First-principles data

DFT-PBEsol predicts that tetragonal AlGaP2 (P-4m2) (biaxial ε∥ = +1.2%, (110) plane) has an a of 3.858 Å, a c of 5.512 Å, a theoretical density of 3.213 g/cm³, a nearest-neighbor distance averaged over all atoms of 2.370 Å, a shortest P–neighbor distance in the first coordination shell of 2.370 Å and a largest P–ligand distance in the first coordination shell of 2.371 Å. DFT-PBEsol predicts that γ''-Ni3Nb (I4/mmm) (remark: without LO-TO splitting) has a highest Γ-point phonon frequency of 245 cm^-1. DFT-PBEsol gives trigonal ZrLi2N2 (P-3m1) (+1% axial strain in the [11-20] direction) an a of 3.263 Å, a c of 5.407 Å, a theoretical density of 4.409 g/cm³, a nearest-neighbor distance averaged over all atoms of 2.100 Å, a shortest N–neighbor distance in the first coordination shell of 2.067 Å and a largest N–ligand distance in the first coordination shell of 2.243 Å. In experiments on unstrained ZrLi2N2 (P-3m1), a = 3.285, c = 5.461 Å (powder diffraction). vdW-DF-cx gives hexagonal Ti2CS (P63/mmc) a computed band gap of 0.00 eV. Experiment gives it a band gap of 0 eV (MAX phase, a metal, no gap).